Simulation summary

PET-OMat-S (machine-learned potential) run on LaCrGe₃ [P6₃/mmc, #194] finished: mean atomic volume = 19.3 Å³/atom [measured: volume 19.20 Å³/atom (295 K, diffraction)]
SevenNet-0 (machine-learned potential) run on KLaRuO4 [I4mm], +4.5% biaxial strain in the (001) plane, other dimensions held finished: strain energy = 29.61 meV per atom, direction-averaged in-plane stress σip (positive for tension) = 6.380 GPa
PBEsol run on TiS [P6₃mc, #186] finished: average band velocity magnitude at EF = 1.754 10⁵ m/s, ΔE relative to R-3m = 421.3 meV per atom
PBEsol run on ordered ZnSn₀.₂₅Ge₀.₂₅Si₀.₅N₂ [P1, #1] finished: mean atomic volume = 11.3 Å³/atom
Stillinger-Weber (force field) run on Mo2SeS3, sheet, +2.4% uniaxial strain along a shortest lattice vector finished: strain energy = 4.822 meV per atom, uniaxial stress as force per unit width (positive for tension) = 2.182 N/m
RPBE run on ordered HfSe₀.₇₅S₁.₂₅, isolated sheet, biaxial strain ε∥ = -1.2% finished: ionization potential = 5.64 eV
PET-OMat-S (machine-learned potential) run on Zr2Ti2CoPt [C2/m], -2% biaxial strain in the (100) plane finished: strain energy = 9.003 meV per atom, direction-averaged in-plane stress σip (positive for tension) = -4.293 GPa
PBE0 run on In₆As₅Sb [P3m1, #156] finished: calculated min. direct gap = 0.556 eV